Calculated properties

HSE06 hybrid DFT predicts that SrMgH4 in #36 has a theoretical least direct gap of 4.25 eV and a theoretical band gap with spin-orbit coupling of 3.69 eV.
HSE06 hybrid DFT predicts that CsBiO2 in C2/c has a theoretical least direct gap of 3.35 eV.
As measured, BeO (P63mc) has a band gap of 10.59 eV (ground-state structure, not zinc-blende). HSE06 hybrid DFT gives wurtzite BeO a theoretical least direct gap of 9.58 eV.
HSE06 hybrid DFT gives Cs2RbYBr6 in #225 a theoretical least direct gap of 5.45 eV.
In the lab, BaMgF4 (Cmc21) shows an optical gap of 9.5 eV (absorption onset from transmission and excitation spectra). HSE06 hybrid DFT gives BaMgF4 in #15 a theoretical least direct gap of 8.42 eV.
HSE06 hybrid DFT predicts that MgSnO3 in #161 has a theoretical least direct gap of 4.36 eV, a density of 5.73 g/cm³ and an energy above competing phases of 13 meV/atom.
HSE06 hybrid DFT gives CsAsTeO6 in #149 a theoretical least direct gap of 5.08 eV.
HSE06 hybrid DFT gives SrBrCl in #62 a theoretical least direct gap of 6.14 eV and a theoretical band gap with spin-orbit coupling of 6.04 eV.
Experiment gives KSr(CO3)F (P-6m2) an optical gap of 6.36 eV (single crystal, UV transmission cut-off wavelength). HSE06 hybrid DFT gives KSr(CO3)F in #187 a theoretical least direct gap of 5.91 eV.
HSE06 hybrid DFT predicts that RbHSeO3 in #2 has a theoretical least direct gap of 5.97 eV.
HSE06 hybrid DFT predicts that BiTiRuO6 in #149 has a theoretical least direct gap of 1.67 eV.
As measured, LiI (P63mc) has an optical gap of 6.12 eV (film, exciton spectrum). HSE06 hybrid DFT gives hexagonal LiI a theoretical least direct gap of 5.48 eV.
HSE06 hybrid DFT gives YB5O9 in P21/c a theoretical least direct gap of 7.43 eV.
HSE06 hybrid DFT predicts that Ba2CaP2 in P21/c has a theoretical least direct gap of 2.18 eV.
HSE06 hybrid DFT predicts that Cs2Ti4O9 in #12 has a theoretical least direct gap of 4.90 eV, a density of 4.41 g/cm³ and an energy above competing phases of -18 meV/atom.
HSE06 hybrid DFT predicts that LaBi3S6 in #11 has a theoretical least direct gap of 2.03 eV.
HSE06 hybrid DFT gives AgInTeSe in #24 a theoretical least direct gap of 0.95 eV and a theoretical band gap with spin-orbit coupling of 0.77 eV.
HSE06 hybrid DFT gives BaHgS2 in #26 a theoretical least direct gap of 2.04 eV.
HSE06 hybrid DFT gives AsSeI in #14 a theoretical least direct gap of 2.12 eV.
HSE06 hybrid DFT gives NaAsF6 in #225 a theoretical least direct gap of 8.11 eV.
HSE06 hybrid DFT predicts that ZnGa2SiAs4 in #121 has a theoretical least direct gap of 1.68 eV.
Experimentally, Nd2Sn2O7 (Fd-3m) has a band gap of 3.5 eV (pyrochlore). HSE06 hybrid DFT gives Nd2Sn2O7 in Fd-3m (remark: 4f levels left out) a theoretical least direct gap of 4.44 eV.
HSE06 hybrid DFT predicts that Na3Ca3AlAs4 in #186 has a theoretical least direct gap of 1.59 eV.
HSE06 hybrid DFT gives MgMn8Si10O30 in P1 a theoretical least direct gap of 0.59 eV.